First-principles data

- hcp Mg in P6₃/mmc, hexagonal: BLYP (remark: without LO-TO splitting) highest phonon wavenumber at q = 0 (without LO–TO splitting) 221 cm-1; vs measured: highest zone-centre phonon = 7.23 THz, or 241 cm⁻¹ (hcp, 290 K, Γ3+ mode, from force-constant fit to measured phonon data)
- PbBrF in P4/nmm: DFT (PBE) heat of formation -1.66 eV per atom
- Al3 Li1 N4 Sr1 in P1̄, triclinic: rev-vdW-DF2 computed band gap Eg 2.92 eV; vs measured: optical gap = 4.7 eV
- altaite (PbTe): SCAN cell volume per atom 34.2 Å³ per atom; vs measured: volume = 29.18 Å³/atom (diffraction)